Simulation summary

cubic perovskite KMgF₃ / HSE06 / calculated direct band gap: 9.91 eV
Rb₃GaO₃ in C2/m / r2SCAN / magnetic moment per atom: 0.0 μB per atom
Li₂PbZn₃Cl₁₂ in P3̄1m / rev-vdW-DF2 / enthalpy of formation: -1.3 eV atom⁻¹
Si host + 1 B + 1 Sn − 3 Si (q = −1, config. 480235) / our DFT code (PBEsol) / E_rel (start = 0): -0.79 eV
ThIrGe₂ in Immm / r2SCAN / calculated E_gap: 0.0 eV
rock-salt EuS / r2SCAN / magnetic moment per atom: 3.5 μB per atom; vs experiment: saturation moment per atom = 3.48 μB (NaCl type)
PaB₂P₂N₇ in Pmn2₁ / r2SCAN / volume per atom: 9 Å³/atom
BeAl₂O₄ in Pnma / HSE06 / calculated E_gap: 8.3 eV; vs experiment: band gap = 9.0 eV (chrysoberyl, single crystal)
ZrP₂S₇ in Fddd / r²SCAN+rVV10 / enthalpy of formation: -0.7 eV atom⁻¹
MgTe, doped with 10^17.65 cm⁻³ Na, grown at 325 °C with anion share 1 / our DFT code (r²SCAN) (remark: in holes, at the solubility limit) / log10 of the maximum achievable doping in cm⁻³: 15.65
RbMgF₃ in P6₃/mmc / r²SCAN+U ΔSCF, scaled to measurement / estimated energy of the first 4f–5d absorption band of Eu²⁺: 3.66 eV
(112̄0) NiAs-type NiPo surface, spin polarisation off / r²SCAN+rVV10 / surface energy: 0.7 J/m^2
Ba(OH)Br in Pnma / r²SCAN+rVV10 / enthalpy of formation: -2.2 eV atom⁻¹
UIr2Si2 in I4/mmm / r2SCAN / volumetric mass density: 13.64 g/cm3 / ΔE vs. competing phases: -98 meV per atom / cohesive energy (E_coh): 6.79 eV atom⁻¹ / density of states at the Fermi energy: 0.38 per eV per atom
RbIn₃Br₄ in Pmmn / r²SCAN+rVV10 / volume per atom: 33 Å³/atom
Ra3Pd8 in R3m / r2SCAN / volumetric mass density: 9.95 g/cm3 / ΔE vs. competing phases: 60 meV per atom / cohesive energy (E_coh): 3.76 eV atom⁻¹ / density of states at the Fermi energy: 0.58 per eV per atom
CdSnO₃ in Pnma / r²SCAN+rVV10 / volumetric mass density: 7.72 g/cm3 / ΔE vs. competing phases: 4 meV per atom / cohesive energy (E_coh): 4.38 eV atom⁻¹; vs experiment: density = 7.615 g/cm³ (perovskite type, X-ray cell volume)
(101̄0) LiPt₃B surface in P6̄2m / r2SCAN (remark: perhaps lowered by a distortion) / surface energy: 1.5 J/m^2
Te–Al in 4 µm of silicon, doped to 5e14 cm⁻³ / drift-diffusion with capture rates from HSE06-corrected PBE levels and PBE couplings / dark current density (log10): -21.5 A/cm²
(1 0 0) LaIrSi surface in P2₁3 / r2SCAN / work function φ: 3.4 eV
CdSb₂O₆ in P3̄1m / HSE06 / calculated E_gap: 3.5 eV; vs experiment: optical gap = 3.48 eV (at an unstated temperature, from a diffuse-reflectance Tauc plot, on a powder)
(101̄2) LaCuPb surface in P6₃mc / r2SCAN (remark: on the Cu side of (10−12), nearest to Cu) / energy of dissociatively adsorbed CH₄ with adjacent fragments, using the r²SCAN functional: -0.40 eV
KCoS2 in P-3m1, (10-10) surface, no spin / r²SCAN+rVV10 / ionization potential: 2.8 eV
CaBe₂As₂ in I4/mmm / r²SCAN+rVV10 / magnetic moment per atom: 0.0 μB per atom
Ra₂TeF₂ in I4/mmm / r²SCAN+rVV10 / volumetric mass density: 7.17 g/cm3 / ΔE vs. competing phases: -30 meV per atom / cohesive energy (E_coh): 4.82 eV atom⁻¹
ErAuH in R-3m / r2SCAN (remark: 4f levels left out) / calculated E_gap: 0.0 eV
Sr2AlNbO6 in P-3m1 / r2SCAN / volumetric mass density: 5.31 g/cm3 / ΔE vs. competing phases: 54 meV per atom / cohesive energy (E_coh): 6.31 eV atom⁻¹
TaSbO₅ in Cc / r2SCAN / magnetic moment per atom: 0.0 μB per atom
sample of CuI with 10^15 Zn and 10^18.4 Ag dopant atoms per cubic centimeter that was grown at 275 °C (anion share 1, hydrogen pressure 10^−3 bar) before annealing at 200 °C / VASP (PBEsol with hybrid band edges) (remark: hydrogen from H2 or its compound with the anion, whichever gives it the lower chemical potential) / log₁₀ of the hole density in cm⁻³: 19.27 / base-10 logarithm of the compensating charge per cubic centimeter: 17.12
surface of HO–Si(O)(O)–S–Si–OH dimer units strained to ε = +0.5% / VASP (PBE, initial state) / O(1s) core-electron binding energy shift: 0.38 eV / Si 2p chemical shift for the left atom: 2.03 eV / Si 2p core-level shift of the right atom: 0.70 eV
Pr₂O₂Te in I4/mmm / r2SCAN / enthalpy of formation: -3.2 eV atom⁻¹
CaZnGa₂O₅ in Cmcm / r2SCAN / calculated direct band gap: 3.54 eV